Cd1 Pb2 S2 Se1 [P-3m1, trigonal] by GGA-PBEsol => average volume per atom 24.4 Å³ per atom
CoIn2Cu [P4/mmm] by HSE12s (remark: not the ground state; doubtful: it relaxed to a cell whose proportions differ from the given one's by over 8%) => average volume per atom 17.8 Å³ per atom
FePt (iron platinum) [Pmma, orthorhombic] by PET-OMat-S (machine-learned potential) => average volume per atom 14.0 Å³ per atom [expt.: FePt (P4/mmm): volume 13.70 Å³/atom (diffraction)]
Cu2 Hf2 Ta1 Zr3 [I4mm, tetragonal] by r²SCAN => average volume per atom 19.4 Å³ per atom
As1 Ca2 Mg1 Sb1 [Cmc2_1, orthorhombic], 6 GPa by PET-OMAD-S (machine-learned potential) => average volume per atom 23.8 Å³ per atom
Nb1 Se4 Zr1 [I-4m2, tetragonal], uniaxially strained by -1% along [001] by DFT-LDA => average volume per atom 22.0 Å³ per atom
B6 Cu1 Ni5 [Cm, monoclinic] by r2SCAN+rVV10 => average volume per atom 8.7 Å³ per atom
Ge1 O5 Sr3 [P-43m, cubic] by SevenNet-l3i5 (machine-learned potential) => average volume per atom 17.0 Å³ per atom
BeZnS2 [I-42d] by r²SCAN => average volume per atom 16.8 Å³ per atom
Be1 Li2 Se4 Si1 [I-4, tetragonal] by GGA-PBEsol => average volume per atom 20.7 Å³ per atom
Mg2 O6 Sr1 Te1 [R-3, rhombohedral], 2.5 GPa by r²SCAN => average volume per atom 12.5 Å³ per atom
Bi2SnO5 [Cmc21] by HSE => average volume per atom 16.4 Å³ per atom